Computed values

1. InGaMgO4 (R3m), +0.8% biaxial strain in the (0001) plane: PET-OMAD-S+D3(BJ) (machine-learned potential) energy relative to the unstrained cell 1.215 meV/atom, mean in-plane stress, positive in tension 2.149 GPa
2. In4Al2NAs5 (P3m1): DFT (PBEsol) lowest optical phonon at the zone centre (negative if imaginary) 26.79 cm⁻¹
3. monoclinic PtMnS4 (No. 12): BEEF-vdW (remark: without LO-TO splitting) highest zone-center phonon frequency 326 cm⁻¹
4. monoclinic Ba4SiI4 (No. 12): DFT (PBEsol) mean distance from the I site to its first shell of neighbours 3.540 Å
5. monoclinic AlGaBSb3 (No. 8), P1-ordered, unlike-pair fraction 57%: hybrid DFT (HSE06) theoretical band gap 0.8 eV
6. cubic CoFeVTi (No. 216), biaxial ε_∥ = -1.6%, (001) plane: DFT (r2SCAN) density of states within about 0.2 eV of the Fermi level 0.775 states/eV per atom, mean Fermi velocity 2.632 10⁵ m/s, spin polarisation near the Fermi level 63.88 %, largest spin moment on one atom 1.416 μB, energy relative to the unstrained cell 6.575 meV/atom, mean in-plane stress, positive in tension -4.975 GPa
7. orthorhombic Pb2Sr2NaB3N6 (No. 69): rev-vdW-DF2 theoretical smallest direct gap 1.020 eV
8. trigonal TiHf2SSe5 (No. 156), biaxial ε_∥ = +1.5%, (0001) plane: HSE06+D3 strain normal to the (0001) plane -0.536 %
9. orthorhombic W5Mn (No. 65), AFM, alternating (110) planes: DFT (r2SCAN) (remark: doubtful: it includes the strain energy of another functional's geometry) energy relative to the ferromagnetic start 99.41 meV per Mn atom
10. hexagonal CuNiLaNaAs2 (No. 187), biaxial ε_∥ = -1.6%, (0001) plane: DFT (r2SCAN) strain normal to the (0001) plane 1.372 %
11. PtCo3Ni (R3m), -0.75% uniaxial strain along [010]: DFT (PBEsol) net magnetic moment 1.2 μB per atom
12. trigonal Pr2O2S (No. 164): DFT (r2SCAN) formation energy -3.5 eV per atom [experiment: formation enthalpy -1743 kJ/mol (powder, average of compiled experimental values)]
13. CsPbInCl6 (P312): hybrid DFT (HSE06) theoretical band gap 4.6 eV
14. cubic Pt7Lu (No. 225): DFT (r2SCAN) formation energy -0.5 eV per atom
15. AuCN (R3m): rVV10 volume 19 Å³ per atom
16. monoclinic TaLaSrBaO6 (No. 8), uniaxially strained by +3% along [001]: MACE-MPA-0 (machine-learned potential) energy relative to the unstrained cell 6.745 meV/atom, uniaxial stress, positive in tension 4.507 GPa
17. orthorhombic Na6K3SbAs2O12 (No. 23), lattice parameters set to Rb3Na6SbAs2O12 values: M05-2X theoretical band gap 8.0 eV
18. trigonal PbBaTeO6 (No. 149): DFT (r2SCAN) shear modulus (Hill average) 34.77 GPa, Young's modulus (Hill average) 91.81 GPa, elastic constant C11 176.6 GPa, elastic constant C12 97.07 GPa, elastic constant C13 48.22 GPa
19. tetragonal HgBeSi2As4 (No. 82): DFT (r2SCAN) hole mass (harmonic mean over directions) 0.191 m_e
20. Zr6FeNi (I4/mmm): DFT (PBEsol) density of states within about 0.2 eV of the Fermi level 1.012 states/eV per atom, spin polarisation near the Fermi level -1.92 %, largest spin moment on one atom 0.539 μB
21. CsScS2 (P63/mmc): DFT (PBEsol) theoretical smallest direct gap 2.442 eV
22. monoclinic InTlTe (No. 12), lattice parameters set to TlInSe values: DFT (r2SCAN) density of states within about 0.2 eV of the Fermi level 0.263 states/eV per atom
23. tetragonal AlCo2Mn (No. 131): DFT (r2SCAN) density 7.260 g/cm³, mean distance to the nearest neighbour 2.453 Å, lattice constant a 5.677 Å, lattice constant c 5.671 Å
24. monoclinic GaCr (No. 4), lattice parameters set to CrSn values: TM density of states within about 0.2 eV of the Fermi level 0.502 states/eV per atom, largest spin moment on one atom 3.628 μB
25. zircon-type LuVO4 (I41/amd), -1.5% biaxial strain in the (001) plane: hybrid DFT (HSE06) theoretical smallest direct gap 4.543 eV, hole mass (harmonic mean over directions) 4.293 m_e, energy relative to the unstrained cell 5.176 meV/atom, mean in-plane stress, positive in tension -4.266 GPa [experiment: unstrained LuVO4 (I41/amd): band gap 3.8 eV (single crystal)]
26. trigonal PtSSe (No. 156), under an applied pressure of 6 GPa: rev-vdW-DF2 density of states within about 0.4 eV of the Fermi level 0.265 states/eV per atom
27. hcp Pd (P63/mmc): PET-OMat-S (machine-learned potential) lowest optical phonon at the zone centre (negative if imaginary) 71.39 cm⁻¹
28. Mg4Nb2O9 (P3): hybrid DFT (HSE06) theoretical band gap 3.8 eV
29. Sc4Po3Te (Pm-3m): mBEEF formation energy -0.8 eV per atom
30. monoclinic AuAgCl4 (No. 12), uniaxially strained by +1.5% along [001]: rev-vdW-DF2 energy relative to the unstrained cell 0.445 meV/atom, uniaxial stress, positive in tension 0.383 GPa
31. trigonal Ni9FeMn2 (No. 164): HISS volume 11 Å³ per atom
32. monoclinic Au3Cu5Co2Fe2 (No. 8), lattice parameters set to Fe2Co2Ni5Au3 values: hybrid DFT (HSE06) net magnetic moment 0.9 μB per atom